First-principles data

U$_{3}$GeSi$_{4}$ (Amm2, orthorhombic) was studied in DFT-r2SCAN, where its ΔH$_{f}$ equals -0.43 eV atom⁻¹.
WSi$_{2}$N$_{4}$ (P6$_{3}$/mmc, hexagonal) was studied in DFT-r2SCAN, where its ΔH$_{f}$ equals -1.11 eV atom⁻¹.
Within DFT-r2SCAN, RhPtSi$_{2}$ (P2$_{1}$/m, monoclinic) is found to have a ΔH$_{f}$ of -0.83 eV atom⁻¹.
Within DFT-PBEsol, Pd$_{16}$S$_{7}$ (I$\bar{4}$3m, cubic) is found to have a ΔH$_{f}$ of -0.32 eV atom⁻¹. Measurements on it find a formation enthalpy of -579 kJ/mol, or -0.261 eV per atom (give or take 0.016, at 298 K, by high-temperature mixing calorimetry).